According to r2SCAN+D3(BJ)-ATM, Al2Sn in Fm-3m has a volume per atom of 24.1 Å³ per atom. At the DFT-PBEsol level, AlCu in #187 shows a volume per atom of 13.2 Å³ per atom. When AlCu (C2/m) is measured, the volume is 14.03 Å³/atom (diffraction). According to DFT-PBEsol, NaBiS₂ in #166 has a volume per atom of 23.5 Å³ per atom. According to PET-OMat-S (machine-learned potential), rocksalt MgS in #225 ((001) biaxial strain, ε = -1%) has a volume per atom of 17.6 Å³ per atom. Experimentally, unstrained MgS (Fm-3m) has a volume of 17.61 Å³/atom (diffraction). At the DFT-PBEsol level, GaAlN₂ in #156 ((0001) biaxial strain, ε = +1.2%) shows a volume per atom of 11.1 Å³ per atom. At the DFT-PBE level, Al₂NP in #166 shows a volume per atom of 12.1 Å³ per atom. According to PET-OMat-S (machine-learned potential), FeSeS in P21212 (2 + 2 superlattice) has a volume per atom of 15.2 Å³ per atom. According to DFT-r2SCAN, O3-NaScO2 in R-3m has a volume per atom of 11.7 Å³ per atom. Measurements on it find a volume of 11.77 Å³/atom (diffraction). At the DFT-PBEsol level, AlB2-type ScB₂ (under 20 GPa) shows a volume per atom of 9.0 Å³ per atom. Experimentally, ScB2 (P6/mmm) at ambient pressure has a volume of 10.08 Å³/atom (diffraction). According to PBE+D3, GaAlSb₂ in #115 ((001) biaxial strain, ε = -1.2%) has a volume per atom of 29.5 Å³ per atom. At the DFT-PBE level, wurtzite MgSe in #186 (under 3 GPa) shows a volume per atom of 25.9 Å³ per atom. At the SevenNet-0 (machine-learned potential) level, Rb in Im-3m shows a volume per atom of 102.1 Å³ per atom. Measurements on it find a volume of 88.70 Å³/atom (90 K, diffraction).